Computed values

Crystal, Symmetry, Case, Method, Remark, Result, observed
scacchite (MnCl2), R-3m, -, PBE0, -, Mn spin moment 4.51 Bohr magnetons, -
Mn3B4, No. 71, -, SCAN, -, Mn spin moment 2.45 Bohr magnetons, "ordered moment 0.44 μB (powder, for Mn, Mn at 4(g) site, neutron diffraction)"
BaMnF4, Cmc21, -, DFT-HSE06, -, Mn spin moment 4.22 Bohr magnetons, "ordered moment 4.8 μB (for Mn, neutron diffraction)"
"tetragonal spinel manganese(II,III) oxide", -, structure optimized with r2SCAN+U, PBEsol with its own U and V, -, Mn spin moment 4.07 Bohr magnetons, "ordered moment 4.65 μB (for Mn, the largest, on the Mn²⁺ site, at 4.2 K, by neutron diffraction)"
BiMn2O5, Pbam, -, HSEsol, -, Mn spin moment 3.23 Bohr magnetons, -
manganese phosphorus trisulfide (MnPS3), No. 12, -, AM05, it relaxed far from the starting structure, Mn spin moment 4.08 Bohr magnetons, "ordered moment 4.43 μB (for Mn, by neutron diffraction)"
2-manganese tetraphosphide, -, -, r2SCAN0, -, Mn spin moment 0.00 Bohr magnetons, -
spinel MnCr2S4, Fd-3m, -, HSE06+D3, D3 may have made this false, Mn spin moment 4.23 Bohr magnetons; Cr spin moment 2.90 Bohr magnetons, "ordered moment 4.7 μB (powder, for Mn, 4.2 K, neutron diffraction), ordered moment 3 μB (powder, for Cr, 4.2 K, neutron diffraction)"